Simulation summary

Formula  Space group  System  Method  Remark  Result  observed
tetragonal bismuth oxide bromide  -  (001) plane strained biaxially by -1.5%  HSE06+D3  -  photon energy at which the absorption coefficient reaches 10 μm⁻¹ 4.559 eV; reflectance at 589 nm 16.93 %; refractive index at a wavelength of 589 nm 2.398; extinction coefficient k at 589 nm 0.000; refractive index at a wavelength of 193 nm 2.727; extinction coefficient k at 193 nm 2.118  BiOBr (layered BiOBr, P4/nmm): refractive index = 2.2 (nanostructure, at 1550 nm, in the basal plane, spectral ellipsometry)
Cd₈S₆TeSe  Pm, no. 6  constrained to the Hg₈S₆TeSe lattice  DFT (PBEsol)  -  photon energy at which the absorption coefficient reaches 10 μm⁻¹ 2.554 eV; reflectance at 589 nm 22.55 %; refractive index at a wavelength of 589 nm 2.779; extinction coefficient k at 589 nm 0.269; refractive index at a wavelength of 193 nm 2.135; extinction coefficient k at 193 nm 1.875  -
TaReTe₄  Pmma, no. 51  -  hybrid DFT (HSE06)  -  photon energy at which the absorption coefficient reaches 10 μm⁻¹ 1.323 eV; reflectance at 589 nm 42.17 %; refractive index at a wavelength of 589 nm 4.441; extinction coefficient k at 589 nm 1.056; refractive index at a wavelength of 193 nm 1.534; extinction coefficient k at 193 nm 2.385  -
Sr₃Ga₃Si₂SbO₁₄  P321, no. 150  constrained to the Ba₃Ga₃Si₂SbO₁₄ lattice  r2SCAN0  -  photon energy at which the absorption coefficient reaches 10 μm⁻¹ 6.843 eV; reflectance at 589 nm 6.124 %; refractive index at a wavelength of 589 nm 1.658; extinction coefficient k at 589 nm 0.000; refractive index at a wavelength of 193 nm 1.934; extinction coefficient k at 193 nm 0.038  -
In₃Al₃Sb₂As₄  P3m1, no. 156  -  DFT (PBEsol)  -  photon energy at which the absorption coefficient reaches 10 μm⁻¹ 1.759 eV; reflectance at 589 nm 42.58 %; refractive index at a wavelength of 589 nm 4.357; extinction coefficient k at 589 nm 1.287; refractive index at a wavelength of 193 nm 0.892; extinction coefficient k at 193 nm 2.301  -
ordered Cd₀.₇₅Zn₀.₂₅S  R3̄m, no. 166  at p = 8 GPa  DFT (PBEsol)  -  photon energy at which the absorption coefficient reaches 10 μm⁻¹ 2.803 eV; reflectance at 589 nm 31.27 %; refractive index at a wavelength of 589 nm 3.537; extinction coefficient k at 589 nm 0.044; refractive index at a wavelength of 193 nm 1.498; extinction coefficient k at 193 nm 2.258  -
HfPtS₃Te  P3m1, no. 156  +4.5% uniaxial strain parallel to [0001]  r2SCAN+rVV10  -  photon energy at which the absorption coefficient reaches 10 μm⁻¹ 1.477 eV; reflectance at 589 nm 35.47 %; refractive index at a wavelength of 589 nm 3.392; extinction coefficient k at 589 nm 1.317; refractive index at a wavelength of 193 nm 2.342; extinction coefficient k at 193 nm 1.933  -
calcite-type aluminum orthoborate  -  -  RS-DDH  -  photon energy at which the absorption coefficient reaches 10 μm⁻¹ 10.45 eV; reflectance at 589 nm 5.858 %; refractive index at a wavelength of 589 nm 1.639; extinction coefficient k at 589 nm 0.000; refractive index at a wavelength of 193 nm 1.728; extinction coefficient k at 193 nm 0.000  -
Pb3ZnSTe3  R3m  on the lattice of Cd3ZnSTe3  DFT (r2SCAN)  doubtful: a control may not isolate what it is meant to, or may not be quite as described  photon energy at which the absorption coefficient reaches 10 μm⁻¹ 0.870 eV; reflectance at 589 nm 41.09 %; refractive index at a wavelength of 589 nm 3.650; extinction coefficient k at 589 nm 1.778; refractive index at a wavelength of 193 nm 1.071; extinction coefficient k at 193 nm 2.156  -
Cu₃AgZn₂Si₂Te₈  C2, no. 5  (010) plane strained biaxially by +1%  ωB97X  -  photon energy at which the absorption coefficient reaches 10 μm⁻¹ 5.432 eV; reflectance at 589 nm 16.56 %; refractive index at a wavelength of 589 nm 2.372; extinction coefficient k at 589 nm 0.000; refractive index at a wavelength of 193 nm 3.056; extinction coefficient k at 193 nm 0.968  -
Cd3SnSi2O8  C2/m  on the lattice of Mg3SnSi2O8  hybrid DFT (HSE06)  -  photon energy at which the absorption coefficient reaches 10 μm⁻¹ 2.862 eV; reflectance at 589 nm 11.47 %; refractive index at a wavelength of 589 nm 2.024; extinction coefficient k at 589 nm 0.000; refractive index at a wavelength of 193 nm 1.897; extinction coefficient k at 193 nm 0.424  -
Sr₈SnPbO₁₂  R3̄, no. 148  +2% uniaxial strain parallel to [112̄0]  hybrid DFT (HSE06)  -  photon energy at which the absorption coefficient reaches 10 μm⁻¹ 4.442 eV; reflectance at 589 nm 10.06 %; refractive index at a wavelength of 589 nm 1.929; extinction coefficient k at 589 nm 0.000; refractive index at a wavelength of 193 nm 2.354; extinction coefficient k at 193 nm 0.451  -
Be₂Si₂SbAs₃  C2, no. 5  -  DD-r2SCANH  -  photon energy at which the absorption coefficient reaches 10 μm⁻¹ 2.839 eV; reflectance at 589 nm 31.79 %; refractive index at a wavelength of 589 nm 3.585; extinction coefficient k at 589 nm 0.021; refractive index at a wavelength of 193 nm 1.746; extinction coefficient k at 193 nm 2.962  -
M'-lutetium tantalate  P2/c, no. 13  (010) plane strained biaxially by -1.5%  hybrid DFT (HSE06)  doubtful: the result may have an error that comes from the set-up or the analysis  photon energy at which the absorption coefficient reaches 10 μm⁻¹ 6.247 eV; reflectance at 589 nm 12.36 %; refractive index at a wavelength of 589 nm 2.084; refractive index at a wavelength of 193 nm 2.970; extinction coefficient k at 193 nm 0.329  -
Cd₅BeSSe₅  P3m1, no. 156  -  DFT (r2SCAN)  -  photon energy at which the absorption coefficient reaches 10 μm⁻¹ 3.056 eV; reflectance at 589 nm 20.90 %; refractive index at a wavelength of 589 nm 2.668; extinction coefficient k at 589 nm 0.198; refractive index at a wavelength of 193 nm 2.419; extinction coefficient k at 193 nm 1.696  -
GaAlSTeSe  P1, no. 1  (100) plane strained biaxially by -1.5%  DFT (r2SCAN)  -  photon energy at which the absorption coefficient reaches 10 μm⁻¹ 2.916 eV; reflectance at 589 nm 23.51 %; refractive index at a wavelength of 589 nm 2.882; extinction coefficient k at 589 nm 0.000; refractive index at a wavelength of 193 nm 1.993; extinction coefficient k at 193 nm 2.240  -
antimony sulfide (Sb₂S₃)  P2₁/m, no. 11  -  SOGGA11  -  photon energy at which the absorption coefficient reaches 10 μm⁻¹ 1.389 eV; reflectance at 589 nm 50.30 %; refractive index at a wavelength of 589 nm 4.655; extinction coefficient k at 589 nm 2.343; refractive index at a wavelength of 193 nm 1.415; extinction coefficient k at 193 nm 1.909  Sb2S3 (amorphous): refractive index = 2.943 (at 800 nm, ellipsometry)
LiNaPb₂Cl₆  R3, no. 146  -  hybrid DFT (HSE06)  -  photon energy at which the absorption coefficient reaches 10 μm⁻¹ 5.019 eV; reflectance at 589 nm 11.40 %; refractive index at a wavelength of 589 nm 2.019; extinction coefficient k at 589 nm 0.000; refractive index at a wavelength of 193 nm 2.368; extinction coefficient k at 193 nm 1.700  -
Sn₃P₄  P4̄3m, no. 215  (111) plane strained biaxially by +1.6%  DFT (PBEsol)  -  photon energy at which the absorption coefficient reaches 10 μm⁻¹ 1.430 eV; reflectance at 589 nm 47.67 %; refractive index at a wavelength of 589 nm 4.661; extinction coefficient k at 589 nm 1.893; refractive index at a wavelength of 193 nm 0.944; extinction coefficient k at 193 nm 2.411  -
Cu₂BiSbS₂Cl₄  Amm2, no. 38  -  BEEF-vdW  -  photon energy at which the absorption coefficient reaches 10 μm⁻¹ 1.701 eV; reflectance at 589 nm 30.17 %; refractive index at a wavelength of 589 nm 3.240; extinction coefficient k at 589 nm 0.762; refractive index at a wavelength of 193 nm 1.415; extinction coefficient k at 193 nm 1.753  -
AgNCO  Pm, no. 6  -  r2SCAN+rVV10  -  photon energy at which the absorption coefficient reaches 10 μm⁻¹ 2.999 eV; reflectance at 589 nm 18.91 %; refractive index at a wavelength of 589 nm 2.538; extinction coefficient k at 589 nm 0.041; refractive index at a wavelength of 193 nm 1.634; extinction coefficient k at 193 nm 1.729  -
chalcopyrite magnesium silicon arsenide  -  shear strain of +0.75% between the [100] and [001] directions  hybrid DFT (HSE06)  -  photon energy at which the absorption coefficient reaches 10 μm⁻¹ 3.014 eV; reflectance at 589 nm 27.14 %; refractive index at a wavelength of 589 nm 3.175; extinction coefficient k at 589 nm 0.001; refractive index at a wavelength of 193 nm 1.842; extinction coefficient k at 193 nm 2.545  -
ordered Mg₀.₈Hg₀.₂Se  R3̄m, no. 166  constrained to the Mg₄HgS₅ lattice  hybrid DFT (HSE06)  -  photon energy at which the absorption coefficient reaches 10 μm⁻¹ 3.424 eV; reflectance at 589 nm 23.26 %; refractive index at a wavelength of 589 nm 2.862; extinction coefficient k at 589 nm 0.038; refractive index at a wavelength of 193 nm 3.174; extinction coefficient k at 193 nm 2.015  -
ZrRuFeGe  F-43m  -  DFT (r2SCAN)  -  photon energy at which the absorption coefficient reaches 10 μm⁻¹ 1.104 eV; reflectance at 589 nm 54.38 %; refractive index at a wavelength of 589 nm 5.700; extinction coefficient k at 589 nm 2.256; refractive index at a wavelength of 193 nm 1.556; extinction coefficient k at 193 nm 2.325  -
Au₂HgSiSSe₃  Cm, no. 8  -  DFT (r2SCAN)  -  photon energy at which the absorption coefficient reaches 10 μm⁻¹ 2.132 eV; reflectance at 589 nm 32.95 %; refractive index at a wavelength of 589 nm 3.642; extinction coefficient k at 589 nm 0.427; refractive index at a wavelength of 193 nm 1.840; extinction coefficient k at 193 nm 1.696  -
Pb2HgO2Cl2  C2/m  -  rev-vdW-DF2  -  photon energy at which the absorption coefficient reaches 10 μm⁻¹ 3.095 eV; reflectance at 589 nm 20.00 %; refractive index at a wavelength of 589 nm 2.618; extinction coefficient k at 589 nm 0.000; refractive index at a wavelength of 193 nm 2.224; extinction coefficient k at 193 nm 1.649  -
SrP₂PtO₆  R3̄, no. 148  constrained to the SrB₂PtO₆ lattice  DFT (PBEsol)  -  photon energy at which the absorption coefficient reaches 10 μm⁻¹ 2.701 eV; reflectance at 589 nm 18.67 %; refractive index at a wavelength of 589 nm 2.487; extinction coefficient k at 589 nm 0.270; refractive index at a wavelength of 193 nm 2.115; extinction coefficient k at 193 nm 1.030  -
barium zincate (BaZnO₂)  P4/nmm, no. 129  -  hybrid DFT (HSE06)  -  photon energy at which the absorption coefficient reaches 10 μm⁻¹ 4.877 eV; reflectance at 589 nm 11.17 %; refractive index at a wavelength of 589 nm 2.004; extinction coefficient k at 589 nm 0.000; refractive index at a wavelength of 193 nm 2.456; extinction coefficient k at 193 nm 0.461  -
AuTlI₄  C2/m, no. 12  at p = 0.5 GPa  DFT (r2SCAN)  -  photon energy at which the absorption coefficient reaches 10 μm⁻¹ 1.264 eV; reflectance at 589 nm 23.68 %; refractive index at a wavelength of 589 nm 1.959; extinction coefficient k at 589 nm 1.230; refractive index at a wavelength of 193 nm 1.514; extinction coefficient k at 193 nm 1.450  -
SiC2N4  Pn-3m  +1.2% biaxial strain in the (111) plane  GW (G0W0 from HSE06)  -  photon energy at which the absorption coefficient reaches 10 μm⁻¹ 7.740 eV; reflectance at 589 nm 4.248 %; refractive index at a wavelength of 589 nm 1.519; extinction coefficient k at 589 nm 0.000; refractive index at a wavelength of 193 nm 1.786; extinction coefficient k at 193 nm 0.000  -
NiN₄H₆O₄  C2/m, no. 12  at p = 4 GPa  r2SCAN+rVV10  -  photon energy at which the absorption coefficient reaches 10 μm⁻¹ 2.647 eV; reflectance at 589 nm 15.65 %; refractive index at a wavelength of 589 nm 2.301; extinction coefficient k at 589 nm 0.120; refractive index at a wavelength of 193 nm 0.794; extinction coefficient k at 193 nm 1.207  -
Ba₃Mg₂Cu₂As₄  P3̄m1, no. 164  -  DFT (LDA)  -  photon energy at which the absorption coefficient reaches 10 μm⁻¹ 1.412 eV; reflectance at 589 nm 41.81 %; refractive index at a wavelength of 589 nm 3.469; extinction coefficient k at 589 nm 1.969; refractive index at a wavelength of 193 nm 1.121; extinction coefficient k at 193 nm 1.903  -